Calculated properties

According to AM05, orthorhombic VB (#62) has a density of states within about 0.2 eV of the Fermi level of 0.267 states/eV per atom.
At the r2SCAN level, Bi2Se3 (P31c) shows a calculated band gap of 0.98 eV. Experiment gives Bi2Se3 (R-3m) a band gap of 0.3 eV (298 K).
At the HSE12 level, monoclinic C2H6Zn (#14) (pressure: 8 GPa) shows a calculated band gap of 5.28 eV.
According to HSE06+D3, monoclinic Be2F3I (#8) ([010] axis strained uniaxially by +0.5%) has a calculated band gap of 6.07 eV.
At the LDA level, tetragonal CuNi2In (#119) shows a density of states within about 0.2 eV of the Fermi level of 0.584 states/eV per atom and a mean Fermi velocity of 4.924 10⁵ m/s.
According to optB88-vdW, trigonal Al6N4PAs (#156) has a formation energy of -1.09 eV per atom.
According to SevenNet-0 (machine-learned potential), trigonal PtGe4 (#152) has an elastic constant C44 of 19.67 GPa, a Poisson's ratio (Hill average) of 0.418, a longitudinal speed of sound in a polycrystal of 3.462 km/s, a transverse speed of sound in a polycrystal of 1.300 km/s and an elastic Debye temperature of 165.9 K.
According to LDA, monoclinic TiRh2Al5 (#8) ([001] axis strained uniaxially by -1.6%) has a density of states within about 0.2 eV of the Fermi level of 0.525 states/eV per atom.
According to r2SCAN, cubic VCrFe4 (#216) (remark: doubtful) has a bulk modulus of 146 GPa.
At the HSE06 level, hexagonal Rb2AgCuTe2 (#187) shows a volume of 33.4 Å³ per atom.
According to MEAM (force field), orthorhombic TiNi3 (#59) (pressure: 15 GPa) has a volume of 11.1 Å³ per atom. Experimentally, TiNi3 (P63/mmc) at ambient pressure has a volume of 11.67 Å³/atom (diffraction).
At the rSCAN level, trigonal SrBi2Se6 (#162) shows a density of states within about 0.2 eV of the Fermi level of 0.474 states/eV per atom.